DFT results

Cu (Fm-3m), interstitial H-H pair, supercell, N_sites = 108 by r2SCAN meta-GGA → H-H distance (in the most stable configuration found) 4.38 Å
clean GaN(10-10), reaction SiH4(g) → SiH3* + H* (dissociative adsorption; SiH3 goes to the N atom and H to the Ga atom) at two bonded surface atoms (bare Ga and bare N), 1.32 nm² cell by r2SCAN+rVV10 (remark: this method missed its lab check on barriers) → activation barrier (from the adsorbed state) 0.19 eV, transition-state energy (relative to the separated reactants) -0.29 eV, reverse barrier 2.24 eV, overall barrier (largest rise from any state to a later one) 0.19 eV
encounter complex in the gas-phase silyl-transfer reaction between Al(CH3)2Cl and SiH2Cl2 yielding Al(SiHCl2)(CH3)2 and HCl, spin singlet by ωB97M-V//ωB97X-D3(BJ) (remark: not checked against measurements) → enthalpy at 298 K relative to the separated reactants -32.6 kJ/mol
Al2O3, oxygen recoil atom, corundum-type, 4-fold Al coordination, 190-atom cell, T = 0 K, launched along [0.96 -1 0.04 0.74] at 29° to the vector to a bonded neighbor, aimed to pass 0.8 Å from the O atom 2.6 Å ahead by r2SCAN molecular dynamics (remark: not checked against measurements) → energy stored in the relaxed damage (after a recoil of 46.9 eV) 11.25 eV, energy stored in the relaxed damage (after a recoil of 51.4 eV) 11.68 eV
TaPd2 (Immm), axes a < b < c by DFT (PBEsol) → lattice constant a 2.848 Å, lattice constant b 3.840 Å, lattice constant c 8.380 Å; vs observed: a = 2.896, b = 3.79, c = 8.397 Å (diffraction, on the paper's own axes)
wurtzite BeO, H(i)-F(O) associate, charge 0, atom: F with 2 Be at 1.55 to 1.56 Å, part of the defect by r2SCAN ΔSCF (remark: such values missed their lab check, which had only other elements) → core-level F 1s binding-energy shift (relative to F on O's site at charge +1) -2.15 eV, initial-state part of the F 1s shift (relative to F on O's site at charge +1) -2.44 eV, final-state (screening) part of the F 1s shift (relative to F on O's site at charge +1) 0.29 eV
melt-quenched amorphous InGaZnO4 (quench rate 270 K/ps), O vacancy holding one H (charge 0; as H on metal; the missing O was bonded to 2 In and 2 Zn; nearest metals Zn at 1.9 Å, In at 2.0 Å, In at 2.5 Å, Zn at 2.8 Å and In at 3.5 Å) by HSE06 on r2SCAN geometries (remark: not checked against measurements; a learned potential made the glass; this form is never the stable one in HSE06) → standard deviation of the whole ESR pattern from In, Ga and H hyperfine splittings 482.4 mT, standard deviation of the whole ESR pattern from In, Ga and H hyperfine splittings (without the nucleus that adds most) 31.5 mT, participation ratio of the spin (as a share of a cell of about 170 atoms) 0.033
Si(111), with one CH3 on each top Si atom, recoil ejection of H from the surface, H recoil perpendicular to and away from the surface, outermost site, 1 H–C surface bond, cell area 1.15 nm², 0 K by r2SCAN molecular dynamics (remark: this method missed its lab check on differences between elements' cohesive energies) → threshold recoil energy 5.13 eV, ratio of the threshold recoil energy to the frozen-atom removal energy 1.11
isolated Cl⁰–Cl⁰ atom pair, lowest state identified, atoms colliding head-on, vs. initial relative kinetic energy by scalar-relativistic ωB97M-V (remark: not checked against measurements) → distance of closest approach (at 1 eV) 1.578 Å, distance of closest approach (at 3 eV) 1.511 Å, distance of closest approach (at 10 eV) 1.370 Å, distance of closest approach (at 30 eV) 1.186 Å, distance of closest approach (at 100 eV) 0.946 Å, distance of closest approach (at 300 eV) 0.683 Å
Re at the bcc Mo Σ9 (114)[1-10] symmetric tilt GB, replacing Mo at the most compressed boundary site, coverage of one solute atom per 0.84 nm² by r2SCAN meta-GGA (remark: this method missed its lab check) → segregation energy from a substitutional site in bulk Mo (negative if bound) -0.56 eV
gaseous Hf(OtBu)2, name: bis(tert-butoxo)hafnium by ωB97X-D3(BJ) → zero-point energy 6.863 eV
reaction Al(hfac)(CH3)* → Al(CH3)* + hfac* on Ru(0001), hfac: hexafluoroacetylacetonate by rev-vdW-DF2 → Al-O distance in the transition state (breaking bond) 2.82 Å, magnitude of the transition state's imaginary frequency (rigid slab) 34 cm-1, net Bader charge on the adsorbate in the transition state -0.36 e, zero-point correction to the forward barrier -0.05 eV